First-principles data

Crystal	Space group	System	Theory	Volume [Å³ per atom]	experiment
gamma-Ti3O5	C2/c, #15	[100] axis strained uniaxially by -2.4%	PBEsol	10.4	unstrained Ti3O5 (C2/c): volume = 10.68 Å³/atom (300 K, diffraction)
Mg3S2Se	R3m, #160	-	PBEsol	23.7	-